Formula; Symmetry; Case; Method; Remark; Result; experiment
Ba₂PbZrO₆; P4/mmm, #123; -; PBEsol; doubtful; hole mass (harmonic mean over directions) 1.174 m_e; -
MgZnO₂; P3m1, #156; ε_biax = +3% in the (0001) plane, all other strains zero; PBEsol; -; "energy relative to the unstrained cell 19.02 meV/atom; mean in-plane stress, positive in tension 8.280 GPa"; -
ReSSe; P6₃mc, #186; at 1 GPa; rev-vdW-DF2; -; calculated band gap 0.00 eV; ReSSe (alloy, P-1) at ambient pressure: optical gap 1.39 eV (exciton peak in optical absorption)
TaNbAs₂; Imm2, #44; -; WC; doubtful: it includes the strain energy of another functional's geometry; formation energy -0.67 eV/atom; -
VN; P63/mmc; -; PET-OMAD-S (machine-learned potential); -; volume 8.4 Å³/atom; VN (Fm-3m): volume 8.79 Å³/atom (diffraction)
indium antimonide; -; -; PBEsol; -; volume 34.6 Å³/atom; volume 34.12 Å³/atom (diffraction)
Mg2AsBr; R3m; at 8 GPa; PBE+D3(BJ); -; volume 22.6 Å³/atom; -
AuCu; P6₃/mmc, #194; -; PBEsol; -; density of states within about 0.2 eV of the Fermi level 0.266 states/eV per atom; -
palladium diphosphide; C2/c, #15; -; PBEsol; -; volume 16.4 Å³/atom; -
Al₄PAs₃; Amm2, #38; (001) biaxial strain, ε = -1.6%; PBEsol; -; "energy relative to the unstrained cell 4.161 meV/atom; mean in-plane stress, positive in tension -1.880 GPa"; -
InGaAl₂O₆; Cm, #8; (010) biaxial strain, ε = +1.5%; LDA; -; "energy relative to the unstrained cell 5.276 meV/atom; mean in-plane stress, positive in tension 5.216 GPa"; -
WHfSTe₃; P3m1, #156; -; r2SCAN; doubtful: it includes the strain energy of another functional's geometry; formation energy -0.47 eV/atom; -
MnFeNi₂; Pmm2, #25; -3.6% uniaxial deformation along [100], cell otherwise fixed; PBEsol; doubtful; magnetic moment 0.98 μB/atom; -
potassium yttrium tetrafluoride; R3̄m, #166; -; PET-MAD-S 1.6 (machine-learned potential); -; "elastic constant C44 28.62 GPa; Poisson's ratio (Hill average) 0.274; longitudinal speed of sound in a polycrystal 5.216 km/s; transverse speed of sound in a polycrystal 2.910 km/s; elastic Debye temperature 384.0 K"; -
Li2ClBr; P3m1; -; GW (G₀W₀@PBEsol); -; calculated smallest direct gap 7.719 eV; -
CdSnSi₂O₇; C2, #5; -; PBE; doubtful: it includes the strain energy of another functional's geometry; formation energy -2.10 eV/atom; -
beta-tridymite SiO2; P63/mmc; -; HSE06; -; calculated band gap 7.15 eV; SiO2 (phase not stated): band gap 9.0 eV (300 K)
Ba₂OCl₂; Cmmm, #65; -; r2SCAN; -; formation energy -2.81 eV/atom; -
K4Cl3Br; R-3m; -; PET-MAD-S 1.6 (machine-learned potential); -; volume 32.3 Å³/atom; -
VWN2; Imm2; +0.8% uniaxial strain along [001]; MACE-MPA-0 (machine-learned potential); -; "energy relative to the unstrained cell 0.803 meV/atom; uniaxial stress, positive in tension 3.417 GPa"; -
HfZr₂N₃; P2/m, #10; -; WC; -; volume 11.8 Å³/atom; -
KLiHI; P4mm, #99; -; PBE+D3(BJ); -; volume 26.2 Å³/atom; -
InGaSe₂; -; free-standing 2D crystal, in-plane εxx = εyy = +0.75%; rev-vdW-DF2; -; electron effective mass 0.16 m_e; -
GaAlN₂; P3m1, #156; -; PBE; -; "lattice constant a 3.174 Å; lattice constant c 15.43 Å; density 4.615 g/cm³; mean distance to the nearest neighbour 1.925 Å; shortest distance from Al to its first shell of neighbours 1.909 Å; longest distance from Al to its first shell of neighbours 1.924 Å"; -